Calculated properties

In experiments on BaSi2 (P-3m1), the volume is 25.20 Å³/atom (diffraction). At the OFR2 level, trigonal BaSi2 shows an atomic volume of 25 A^3/atom.
According to MACE-MPA-0 (machine-learned potential), BaCa2Zn3O3S3 in R3 has an atomic volume of 19 A^3/atom.
At the GGA-PBEsol level, Al4GeO8 in C2/m (-1% strain applied along the [100] axis) shows an atomic volume of 10 A^3/atom.
At the vdW-DF3-opt1 level, YHfSb in P4/nmm shows a DOS within ~0.2 eV of E_F of 0.815 states/eV per atom.
According to DFT-LDA, BiSbSTe2 in P2/m has an atomic volume of 29 A^3/atom.
According to HSE12s, NiSn in P2_13 (remark: without LO-TO splitting) has a highest Γ-point phonon frequency of 196 cm-1.
At the N12 level, Ta5Pt in C2/m (+0.75% biaxial strain in the (100) plane) shows a DOS within ~0.2 eV of E_F of 0.681 states/eV per atom, a strain energy of 1.729 meV atom⁻¹ and a mean in-plane stress (negative in compression) of 2.310 GPa.
At the HSE06 hybrid DFT level, Mg2SSe in I-42d (-1% biaxial strain in the (001) plane) shows a calculated energy gap of 4.1 eV.
At the HSE06 hybrid DFT level, TaTiMoP3 in R3 shows a DOS within ~0.2 eV of E_F of 0.109 states/eV per atom.
Experiment gives unstrained PbSe0.5Te0.5 (alloy, Fm-3m) a band gap of 0.3 eV (300 K, optical gap). According to GGA-PBEsol, Pb2SeTe in Pmm2 (+2.4% [010] uniaxial strain, lateral dimensions fixed) has a calculated direct gap E_g,dir of 0.160 eV.
At the PET-MAD-S 1.6 (machine-learned potential) level, B3Al2P4As in R3m shows a formation enthalpy of -0.3 eV atom⁻¹.
According to r2SCAN meta-GGA, WCo3In2 in P4/mmm has an atomic volume of 14 A^3/atom.